Crystal  Symmetry  System  expt.  Method  Remark  Result
EuZn$_{2}$CSe  P3m1  (0001) biaxial strain, ε$_{∥}$ = -3%, ε$_{⊥}$ = 0  -  GGA-PBE  -  maximum spin magnetic moment on a single atom 6.558 μB; E$_{strain}$ 18.63 meV per atom; half-trace of the in-plane stress tensor (compression negative) -5.755 GPa
HfZr$_{2}$MoO$_{8}$  Pmm2  -  -  revPBE  -  maximum spin magnetic moment on a single atom 1.689 μB
Cr$_{2}$Mn$_{5}$SbO$_{12}$  C2/m  -  -  PBE+U  -  maximum spin magnetic moment on a single atom 4.000 μB
CoPd$_{3}$Sn$_{2}$Bi$_{2}$  Cmc2$_{1}$  -  -  GGA-PBE  -  maximum spin magnetic moment on a single atom 0.950 μB
FeTaO$_{4}$  Cmmm  -  FeTaO4 (P42/mnm): ordered moment = 2.96 μB (for Fe, 77 K)  r²SCAN  not the ground state  maximum spin magnetic moment on a single atom 4.154 μB; energy per atom referenced to the P21/c structure -5.35 meV per atom
Tl$_{5}$VO$_{4}$  Pmn2$_{1}$  -  -  PBE+U  -  maximum spin magnetic moment on a single atom 0.000 μB
MnTiCl$_{6}$  -  2D sheet, biaxially strained in plane by +2.4%  -  GGA-PBE  -  maximum spin magnetic moment on a single atom 4.386 μB
CdMnS$_{2}$  C2/m  biaxial ε$_{∥}$ = +2%, (001) plane  -  LDA  -  maximum spin magnetic moment on a single atom 4.562 μB
LiCrS$_{2}$  C2/m  -  LiCrS2 (phase not stated): ordered moment = 2.26 μB (for Cr, 4.2 K)  HSE  -  maximum spin magnetic moment on a single atom 2.974 μB
K2CdMnF6  P4/mmm  -  -  PBE+U  -  maximum spin magnetic moment on a single atom 4.660 μB
spinel Co$_{3}$O$_{4}$  -  -  ordered moment = 3.02 μB (normal spinel, for Co)  GGA-PBE  -  maximum spin magnetic moment on a single atom 2.170 μB
Gd$_{2}$PbSe$_{4}$  I$\bar{4}$2d  -  -  PBE+U  -  maximum spin magnetic moment on a single atom 6.880 μB
Cs$_{2}$MnS$_{2}$  Ibam  -  -  GGA-PBEsol  -  maximum spin magnetic moment on a single atom 4.325 μB
Sr3Fe2O5  Immm  -0.5% biaxial strain in the (001) plane  unstrained Sr3Fe2O5 (Immm): ordered moment = 2.76 μB (for Fe, 1.4 K, neutron powder diffraction)  HSEsol  -  maximum spin magnetic moment on a single atom 3.346 μB
MnWP$_{2}$O$_{8}$  P2$_{1}$/m  -  -  PBE+U  -  maximum spin magnetic moment on a single atom 4.640 μB
Heusler VNi2Sn  Fm-3m  -  -  GGA-PBEsol  -  maximum spin magnetic moment on a single atom 0.577 μB
GdPd2P2  I4/mmm  -  -  WC  -  maximum spin magnetic moment on a single atom 6.883 μB
Li$_{2}$Mn$_{3}$F$_{8}$  R$\bar{3}$m  -  -  LDA (VWN)  -  maximum spin magnetic moment on a single atom 4.423 μB
MgMnRu3O8  P63mc  -  -  PBE+U  -  maximum spin magnetic moment on a single atom 4.520 μB
NiW$_{3}$  Fm$\bar{3}$m  at the lattice parameters of TaW$_{3}$  -  LDA  -  maximum spin magnetic moment on a single atom 0.000 μB
Ba$_{2}$Sr$_{2}$Ni$_{3}$F$_{14}$  P$\bar{6}$2m  -  -  PBE+U  -  maximum spin magnetic moment on a single atom 1.840 μB
HfVTi$_{2}$O$_{8}$  Cmmm  at the lattice parameters of HfNbTi$_{2}$O$_{8}$  -  GGA-PBE  -  maximum spin magnetic moment on a single atom 0.900 μB
ordered MnTe$_{0.75}$Se$_{0.25}$  R$\bar{3}$m  uniaxial strain ∥ [0001]: +1.5%, transverse dimensions constant  -  GGA-PBE  -  maximum spin magnetic moment on a single atom 4.434 μB
CuZn3O4  C2/m  -0.5% biaxial strain in the (001) plane  -  HSE  -  maximum spin magnetic moment on a single atom 0.733 μB